ZnCdSeTe (P-4m2, No. 115) ((4+4) SL) was studied in PBEsol, where its electron effective mass equals 0.06 electron masses. fcc cobalt metal was studied in PET-OMat-S (machine-learned potential), where its volume equals 10.9 Å³ per atom. In the lab, it shows a volume of 11.13 Å³/atom (291 K, diffraction). Within HSE06, a sheet of MoSeTe (two layers, turned 180°, Te over a hollow) is found to have a computed band gap of 1.22 eV. Within revPBE+D3(BJ), SrNaHg<sub>2</sub> (Fm-3m, No. 225) (remark: doubtful: it includes the strain energy of another functional's geometry) is found to have a formation energy of -0.39 eV per atom. A freestanding sheet of Ti<sub>2</sub>Te<sub>2</sub>P (parallel-stacked bilayer, Te on top of Te) was studied in rev-vdW-DF2, where its work function equals 5.14 eV. A freestanding sheet of Sb<sub>2</sub>Se<sub>3</sub> (diantimony triselenide) (2L, θ = 180°, Se aligned over a deeper Se atom) was studied in PBE0@PBE, where its ionization energy equals 5.43 eV. A sheet of WSe2 (two layers, turned 180°, Se over W) was studied in HSE06@PBE, where its computed smallest direct gap equals 2.224 eV. NbMoSe<sub>4</sub> (P-6m2, No. 187) was studied in LDA (remark: doubtful: it includes the strain energy of another functional's geometry), where its formation energy equals -0.80 eV per atom. A freestanding sheet of TaSSe was studied in rev-vdW-DF2, where its formation energy equals -0.98 eV per atom. ZrTaGe2Si2 (C2) (1 + 1 superlattice) was studied in PET-MAD-S 1.6 (machine-learned potential), where its elastic Debye temperature equals 448.6 K. Within r²SCAN+D3(BJ), a freestanding sheet of BiSbSe<sub>2</sub>Te is found to have an ionization energy of 5.76 eV. MgZnPI (Pm) (3 + 3 superlattice) was studied in SevenNet-l3i5 (machine-learned potential), where its formation energy equals -0.56 eV per atom. SrCd<sub>2</sub>As<sub>2</sub> (P-3m1, No. 164) was studied in r2SCAN, where its formation energy equals -0.78 eV per atom. Within LDA, a freestanding sheet of HfSeTe is found to have a work function of 5.08 eV. Zr<sub>4</sub>CN<sub>3</sub> (C2/m, No. 12) was studied in r2SCAN, where its lattice constant a equals 10.84 Å, its lattice constant b equals 3.266 Å, its lattice constant c equals 5.657 Å, its density equals 7.052 g/cm³, its mean distance to the nearest neighbour equals 2.296 Å and its β of the conventional cell equals 99.98 °. Within r2SCAN, Pt<sub>2</sub>Ni<sub>2</sub>GeSi<sub>3</sub> (Pm, No. 6) (remark: doubtful: it includes the strain energy of another functional's geometry) is found to have a formation energy of -0.53 eV per atom.